DFT results

Calculations on Mg3Cd3Se2Te4 (Cm) with PET-OMat-S (machine-learned potential) yield an elastic Debye temperature θD of 183.0 K.
Calculations on Ir₃Si₂ (P3̄m1, trigonal) with r²SCAN yield an E_form of -0.7 eV atom⁻¹.
With LDA, we obtain for Ge2SnPbC2 (Imm2) (1 + 1 superlattice) (remark: doubtful: it includes the strain energy of another functional's geometry) an E_form of 0.9 eV atom⁻¹.
With r2SCAN+D3(BJ), we obtain for CdCN₂ (R3̄m, rhombohedral) a computed band gap of 2.8 eV.
With EAM (force field), we obtain for TiAu₂ (P6/mmm, hexagonal) a cell volume per atom of 18 Å³/atom. Experiment gives TiAu2 (I4/mmm) a volume of 16.74 Å³/atom (diffraction).
Calculations on MgNbCo₂ (Fm3̄m, cubic) with HSE03 yield a magnetization M of 0.7 μ_B/atom.
With WC, we obtain for inverse Heusler Fe₂NiGa a magnetization M of 1.2 μ_B/atom. Experimentally, Fe2NiGa (F-43m) has a saturation moment per atom of 1.222 μB (inverse Heusler, Hg2CuTi type, SQUID magnetometry).
Calculations on Cu₃AsS₄ (P4̄3m, cubic) with HSE06 yield a computed band gap of 0.0 eV. In the lab, Cu3AsS4 (Pmn21) shows a band gap of 1.28 eV (powder, diffuse reflectance absorption edge).
With r²SCAN, we obtain for ordered Mg₀.₅Cd₀.₅Te (Pmmn, orthorhombic) (2 + 2 superlattice) a cell volume per atom of 27 Å³/atom.
Calculations on a sheet of Ge2SeTe with HSEsol (remark: doubtful) yield an ionization energy of 4.3 eV.
Calculations on Sn3Pb3Se2Te4 (Pm) with mBJ (remark: doubtful) yield a hole effective mass (harmonic mean over directions) of 0.094 mₑ.
Calculations on Ag₄Au₂InSn (P3m1, trigonal) (2 + 2 superlattice) with PET-OMAD-S (machine-learned potential) yield an E_form of 0.0 eV atom⁻¹.
With HSE06, we obtain for Zr2Si (P4/nmm) a cell volume per atom of 19 Å³/atom. Measurements on Zr2Si (I4/mcm) find a volume of 19.39 Å³/atom (diffraction).
Calculations on SrAuAs (P6₃/mmc, hexagonal) with LDA yield a computed band gap of 0.0 eV.
With SevenNet-0 (machine-learned potential), we obtain for ordered In₀.₅Ga₀.₅As₀.₅Sb₀.₅ (P222₁, orthorhombic) a cell volume per atom of 30 Å³/atom.
With vdW-DF-cx, we obtain for IrPtSi₂ (Pmc2₁, orthorhombic) (1 + 1 superlattice) an electronic DOS in a window of about ±0.4 eV centered on the Fermi energy of 0.166 states/eV per atom.